We ran SevenNet-0 (machine-learned potential) on hexagonal NaLiTe in P-62m and found that its K<sub>0</sub> is 20 GPa.

We ran HSE06 hybrid DFT on cubic NiSn<sub>2</sub> in Fm-3m (remark: doubtful: the k-mesh, or the interpolation on it, may be too coarse) and found that its K<sub>0</sub> is 91 GPa.

When Nb3VMo2Si2 in Pmm2 is calculated with r2SCAN meta-GGA, the K<sub>0</sub> is 216 GPa.

When tetragonal Cu<sub>5</sub>Al<sub>4</sub> in I4/mmm is calculated with DFT (PBEsol), the K<sub>0</sub> is 129 GPa.

We ran r2SCAN meta-GGA on rock-salt MgSe and found that its K<sub>0</sub> is 66 GPa. Measurements on it find a bulk modulus of 62.8 GPa (powder, energy-dispersive X-ray diffraction under pressure).

We ran PET-OMAD-S (machine-learned potential) on monoclinic Sr<sub>2</sub>ZnNP in P2<sub>1</sub>/m and found that its K<sub>0</sub> is 56 GPa.

When orthorhombic RbScGaF<sub>7</sub> in Amm2 is calculated with DFT (PBEsol), the K<sub>0</sub> is 87 GPa.

When YBiSb4O8BrCl in I4mm is calculated with SevenNet-0 (machine-learned potential), the K<sub>0</sub> is 60 GPa.

We ran PET-OMat-S (machine-learned potential) on triclinic AgCu<sub>3</sub>In in P-1 and found that its K<sub>0</sub> is 93 GPa.

We ran PET-OMAD-S (machine-learned potential) on triclinic Ag<sub>2</sub>HgSnS<sub>2</sub>Se<sub>2</sub> in P1 and found that its K<sub>0</sub> is 50 GPa.

When hexagonal KBaMo<sub>6</sub>Te<sub>6</sub> in P-6 is calculated with DFT (PBEsol), the K<sub>0</sub> is 44 GPa.

We ran SevenNet-l3i5 (machine-learned potential) on Rb2OsF6 in Fm-3m and found that its K<sub>0</sub> is 14 GPa.

We ran rVV10 on tetragonal Ta<sub>5</sub>Te<sub>2</sub> in I4/mmm and found that its K<sub>0</sub> is 68 GPa.

When hexagonal W<sub>4</sub>MoC<sub>5</sub> in P-6m2 is calculated with HSE06 hybrid DFT, the K<sub>0</sub> is 419 GPa.

When triclinic CsRbHg<sub>3</sub>Sn<sub>2</sub>S<sub>8</sub> in P1 is calculated with r2SCAN meta-GGA, the K<sub>0</sub> is 16 GPa.

We ran PET-OMat-S+D3(BJ) (machine-learned potential) on triclinic MgHg<sub>2</sub>SSe<sub>2</sub> in P1 and found that its K<sub>0</sub> is 50 GPa.

We ran PET-OMat-S (machine-learned potential) on monoclinic ZrTi<sub>5</sub>N in Cm and found that its K<sub>0</sub> is 120 GPa.

We ran r2SCAN meta-GGA on monoclinic HgIn<sub>2</sub>PbBr<sub>4</sub> in C2/m and found that its K<sub>0</sub> is 16 GPa.

When tetragonal Mg<sub>4</sub>Pt<sub>5</sub>Cu in P4/mmm is calculated with MACE-MPA-0 (machine-learned potential), the K<sub>0</sub> is 128 GPa.

We ran r2SCAN meta-GGA on orthorhombic NaSr<sub>2</sub>Pb<sub>2</sub>B<sub>3</sub>N<sub>6</sub> in Fmmm and found that its K<sub>0</sub> is 81 GPa.

When KScTeS in C2/m is calculated with r2SCAN meta-GGA (remark: doubtful: the cells may differ in a second way, such as a distortion that only some of them made, so their differences needn't come from the stated change), the K<sub>0</sub> is 34 GPa.

We ran EAM (force field) on cubic Pd<sub>7</sub>Au in Fm-3m and found that its K<sub>0</sub> is 187 GPa.

We ran MACE-MPA-0 (machine-learned potential) on tetragonal V<sub>4</sub>MoPt<sub>5</sub> in P4/mmm and found that its K<sub>0</sub> is 249 GPa.

When tetragonal ZrTaNb<sub>2</sub> in P4/mmm is calculated with PET-MAD-S 1.6 (machine-learned potential), the K<sub>0</sub> is 115 GPa.

We ran rev-vdW-DF2 on monoclinic MnPtSeS<sub>3</sub> in Pm (remark: not the ground state; doubtful: it relaxed to a cell whose proportions differ from the given one's by over 8%) and found that its K<sub>0</sub> is 47 GPa.

We ran PET-OMat-S (machine-learned potential) on tetragonal CaLa<sub>4</sub>N<sub>4</sub> in I4/m and found that its K<sub>0</sub> is 73 GPa.

We ran DFT (PBEsol) on tetragonal TiNb<sub>2</sub>CN<sub>2</sub> in I4/mmm and found that its K<sub>0</sub> is 296 GPa.

We ran MACE-MPA-0 (machine-learned potential) on orthorhombic Mn<sub>3</sub>Pt<sub>2</sub>Ni<sub>5</sub> in Pmmm (remark: doubtful: it relaxed to a cell whose proportions differ from the given one's by over 8%) and found that its K<sub>0</sub> is 159 GPa.

We ran DFT (PBEsol) on tetragonal TaRh<sub>2</sub>Ga in P4/mmm and found that its K<sub>0</sub> is 241 GPa.

When HgGaTeI in P3m1 is calculated with rVV10, the K<sub>0</sub> is 24 GPa.

We ran MACE-MPA-0 (machine-learned potential) on Hf4Bi2SbP in P-3m1 and found that its K<sub>0</sub> is 109 GPa.

When Mg2Sc3Ni2 in Cmmm is calculated with PET-OMat-S (machine-learned potential), the K<sub>0</sub> is 56 GPa.